Computed values

1. LiInS2 in Pna21: PET-OMat-S (machine-learned potential) cell volume per atom 23.4 Å3/atom; vs measured: volume = 22.43 Å³/atom (diffraction)
2. LaFe in R-3m: PBEsol cell volume per atom 23.8 Å3/atom
3. W4ZnMg3O16 in C2: PET-OMAD-S (machine-learned potential) cell volume per atom 11.0 Å3/atom
4. Ir4P5N3 in P1: r²SCAN cell volume per atom 13.0 Å3/atom
5. RhSc6As2 in P-62m: PBEsol cell volume per atom 19.5 Å3/atom
6. Zr5Te3S in Cm: PBEsol cell volume per atom 23.1 Å3/atom
7. GaIn3Se4 in Cm: HSE06+D3 cell volume per atom 28.7 Å3/atom
8. ScIn2N3 in Immm: r²SCAN cell volume per atom 12.3 Å3/atom
9. AuNi in P4/nmm: MACE-MPA-0 (machine-learned potential) cell volume per atom 14.6 Å3/atom
10. In3AlP2As2 in Cmm2: r²SCAN cell volume per atom 25.6 Å3/atom
11. Rh4UYB4C2 in Cmmm: r²SCAN (remark: doubtful) cell volume per atom 12.3 Å3/atom
12. SrPb2SnO in P4/mmm: SevenNet-l3i5 (machine-learned potential) cell volume per atom 26.9 Å3/atom
13. MoYN3 in P2_1/m: HSE06 cell volume per atom 15.2 Å3/atom
14. ZnAgCuPt6 in Fmm2: HSE06 cell volume per atom 14.9 Å3/atom
15. Hg6BeMgS8 in F-43m: PBEsol cell volume per atom 23.4 Å3/atom
16. Al2In4Sr3 in C2/m: PBEsol cell volume per atom 28.0 Å3/atom
17. ZrHfO4 in I4_1/a: vdW-DF3-opt1 cell volume per atom 11.0 Å3/atom
18. Zn6HfY in P-6m2: PBEsol cell volume per atom 16.4 Å3/atom
19. BiCu4Ag2AsSe8 in Amm2: r2SCAN+D3(BJ)-ATM cell volume per atom 23.6 Å3/atom
20. MgHf2Ni2 in P4/mbm: PBEsol cell volume per atom 16.4 Å3/atom
21. ScRhPtZn in F-43m: PET-OMat-S (machine-learned potential) cell volume per atom 15.6 Å3/atom
22. YPd7Si2 in I4/mmm: PBEsol cell volume per atom 15.7 Å3/atom
23. Zn3AuIr2 in P2/m: r²SCAN cell volume per atom 14.1 Å3/atom
24. Ga2ZnMgSc4 in P4/mmm: PET-OMat-S (machine-learned potential) cell volume per atom 19.6 Å3/atom
25. Ag2Zr in I4/mmm: r2SCAN+SOC cell volume per atom 18.8 Å3/atom
26. L21-AlNi2Ti: EAM (force field) cell volume per atom 13.9 Å3/atom
27. Ir3MoTi4 in Fmmm: PBEsol cell volume per atom 14.6 Å3/atom
28. LiSr4Bi3O12 in Im-3m: MACE-MPA-0+D3(BJ) (machine-learned potential) cell volume per atom 14.7 Å3/atom
29. MoCo5Si4 in P4/mmm: MACE-MPA-0 (machine-learned potential) cell volume per atom 10.9 Å3/atom
30. ZnBeSi2As4 in I-4: GAM cell volume per atom 21.1 Å3/atom
31. Pt3PdFe in Cm: MACE-MPA-0 (machine-learned potential) cell volume per atom 15.0 Å3/atom
32. InZr4GeN2 in P-6m2: MACE-MPA-0 (machine-learned potential) cell volume per atom 16.7 Å3/atom